{"formula": "Zn8SnSiGe2", "sg": "I4/mmm", "xc": "PET-OMat-S (machine-learned potential)", "arithmetic mean of the Voigt and Reuss shear moduli [GPa]": 8.57, "E_VRH [GPa]": 24.42, "elastic tensor component C11 [GPa]": 63.60, "elastic tensor component C12 [GPa]": 49.90, "elastic tensor component C13 [GPa]": 50.24, "elastic tensor component C33 [GPa]": 61.21}
{"formula": "CaFeOS", "sg": "Cmc21", "xc": "revTPSS", "calculated band-gap energy [eV]": 0.3, "expt.": "CaFeOS (polar hexagonal layered, CaZnOS type, P63mc): band gap = 1.43 eV (powder, diffuse reflectance UV-visible spectroscopy)"}